{"compound": "MnP-type nickel germanide", "system": "-1% uniaxial strain along [001]", "observed": "NiGe (Pnma): a = 5.381, b = 3.428, c = 5.811 Å (on the paper's own axes)", "method": "r2SCAN", "a-axis length [angstrom]": 5.302, "b lattice parameter [angstrom]": 3.476, "length of lattice vector c [angstrom]": 5.748, "ρ [g/cm³]": 8.234, "average nearest-neighbor distance ⟨dNN⟩ [angstrom]": 2.322, "minimum first-shell distance around Ni [angstrom]": 2.322}
{"compound": "cubic lanthanum oxyfluoride", "space_group": "F-43m", "observed": "LaOF (CaF2 type, Fm-3m): density = 6 g/cm³ (X-ray density from lattice constants, X-ray diffraction)", "method": "r2SCAN", "a-axis length [angstrom]": 5.737, "ρ [g/cm³]": 6.119, "average nearest-neighbor distance ⟨dNN⟩ [angstrom]": 2.484}